Simulation summary

Li2ZnBr4 (space group Pnma) / r2SCAN / formation energy -1.44 eV per atom
RbCu2Br3 (space group Cmcm) / r2SCAN+rVV10 / formation energy -0.90 eV per atom
α-diterbium trisulfide / r2SCAN / formation energy -2.41 eV per atom
γ-TiH (space group P42/mmc) / r2SCAN / formation energy -0.42 eV per atom
Sr2TiIrO6 (space group C2/m) / r2SCAN / formation energy -2.66 eV per atom
Ca2Ru3O8 (space group C2/m) / r2SCAN / formation energy -1.84 eV per atom
palladium diphosphide (PdP2) (space group C2/c) / r2SCAN / formation energy -0.50 eV per atom
In2V2O7 (space group Fd-3m) / r2SCAN+U / formation energy -2.16 eV per atom
LaRh2P2 (space group P4/nmm) / r2SCAN / formation energy -1.23 eV per atom
HfTe3O8 (space group Ia-3) / r2SCAN / formation energy -1.77 eV per atom
Mn(BF4)2 (space group Pnma) / r2SCAN+U / formation energy -3.07 eV per atom
PbFeO(BO3) (space group Pnma) / r2SCAN+U / formation energy -1.99 eV per atom
La3Sc5O12 (space group Ia-3d) / r2SCAN / formation energy -3.76 eV per atom
URh2B2C (space group I4/mmm) / r2SCAN / formation energy -0.56 eV per atom
Ga3AlO6 (space group R-3) / r2SCAN / formation energy -2.37 eV per atom
La6FeGe2S14 (space group P3) / r2SCAN / formation energy -1.85 eV per atom
Ag3InF7 (space group Cm) / r2SCAN / formation energy -1.79 eV per atom
aluminium selenite (Al2(SeO3)3) (space group P63/m) / r2SCAN / formation energy -1.69 eV per atom
CsGaS2-mC16 / r2SCAN+rVV10 / formation energy -1.26 eV per atom
Yb(NH2)2 (space group I41/amd) / r2SCAN / formation energy -0.64 eV per atom
Sr2Pd3O8 (space group R-3m) / r2SCAN / formation energy -1.37 eV per atom
caesium manganese chloride (CsMnCl3) (space group R-3m) / r2SCAN+U+rVV10 / formation energy -1.98 eV per atom [experimental value: formation enthalpy = -228.8 kcal/mol (CsMnCl3-I, rhombohedral, 298 K, solution calorimetry)]
Sr2LaGaO5 (space group Fmmm) / r2SCAN / formation energy -2.98 eV per atom
tungsten(IV) selenide (WSe2) (space group P-6m2) / r2SCAN+rVV10 / formation energy -0.60 eV per atom [experimental value: WSe2 (P63/mmc): formation enthalpy = -190 kJ/mol (at 298 K)]